{"formula": "AlBAs2", "case": "2D sheet", "xc": "PET-OMAD-S (machine-learned potential)", "heat of formation [eV per atom]": 0.5}
{"formula": "Ru3PtNiSi5", "sg": "P4mm", "xc": "PBE", "heat of formation [eV per atom]": -0.5}
{"formula": "BePbS2", "sg": "R-3m, no. 166", "xc": "AM05", "heat of formation [eV per atom]": -0.3}
{"formula": "orthorhombic CuTe", "xc": "rev-vdW-DF2", "heat of formation [eV per atom]": 0.0, "observed": "formation enthalpy -23.19 kJ/mol (powder, 298 K, high-speed emf)"}
{"formula": "BaCdMgTeO6", "sg": "F-43m", "xc": "PBE", "heat of formation [eV per atom]": -1.7}
{"formula": "ZrHf4O10", "sg": "C2/m, no. 12", "xc": "PBEsol", "heat of formation [eV per atom]": -3.6}
{"formula": "Al3AsSb2", "sg": "P3m1, no. 156", "xc": "PBEsol", "heat of formation [eV per atom]": -0.2}
{"formula": "SrF2", "sg": "Pmc21, no. 26", "xc": "PET-MAD-S 1.6+D3(BJ) (machine-learned potential)", "heat of formation [eV per atom]": -4.1, "observed": "SrF2 (Fm-3m): formation enthalpy -1218 kJ/mol (powder, 298 K, precipitation calorimetry)"}
{"formula": "MgSnO2", "sg": "P4/nmm, no. 129", "xc": "PBE+D3(BJ)", "heat of formation [eV per atom]": -1.9}
{"formula": "SnCs2Br3I3", "sg": "Fmm2, no. 42", "xc": "PBE", "heat of formation [eV per atom]": -1.2}
{"formula": "Ni3PdSi8", "sg": "Cmmm, no. 65", "xc": "PET-OMat-S (machine-learned potential)", "heat of formation [eV per atom]": -0.3}
{"formula": "SnAl", "sg": "R-3m, no. 166", "xc": "r²SCAN", "remark": "doubtful: it includes the strain energy of another functional's geometry", "heat of formation [eV per atom]": 0.3}
{"formula": "SrPbTi2O6", "sg": "I4mm", "xc": "PBEsol", "heat of formation [eV per atom]": -2.8}
{"formula": "Cu2ClBr", "sg": "P3m1, no. 156", "xc": "SevenNet-l3i5 (machine-learned potential)", "heat of formation [eV per atom]": -0.4}
{"formula": "Ru3Ge", "sg": "Pm-3m", "xc": "PET-OMat-S (machine-learned potential)", "heat of formation [eV per atom]": 0.2}
{"formula": "Nb4TaN5", "sg": "Cm, no. 8", "xc": "r²SCAN", "heat of formation [eV per atom]": -1.4}
{"formula": "AlMnVC", "sg": "P3m1, no. 156", "case": "P3m1 order with 33% unlike pairs", "xc": "r²SCAN", "remark": "doubtful: it includes the strain energy of another functional's geometry", "heat of formation [eV per atom]": -0.4}
{"formula": "Al4SeS3", "sg": "P3m1", "xc": "optB88-vdW", "remark": "doubtful: it includes the strain energy of another functional's geometry", "heat of formation [eV per atom]": -1.1}
{"formula": "PdCo3Si8", "sg": "C2/m, no. 12", "xc": "PBEsol", "heat of formation [eV per atom]": -0.5}
{"formula": "Ag2YAuCl6", "sg": "Fm-3m", "xc": "MS2", "remark": "doubtful: it includes the strain energy of another functional's geometry", "heat of formation [eV per atom]": -0.7}
{"formula": "BePbAs2", "sg": "R3m", "xc": "LDA", "heat of formation [eV per atom]": 0.1}
{"formula": "Al2InP2As", "sg": "P3m1, no. 156", "xc": "r2SCAN+D3(BJ)-ATM", "heat of formation [eV per atom]": -0.6}
{"formula": "Sc2YN3", "sg": "P-3m1, no. 164", "xc": "PET-MAD-S 1.6 (machine-learned potential)", "heat of formation [eV per atom]": -2.1}
{"formula": "Li4V3Mn3O12", "sg": "F222", "xc": "PBE+U", "heat of formation [eV per atom]": -2.3}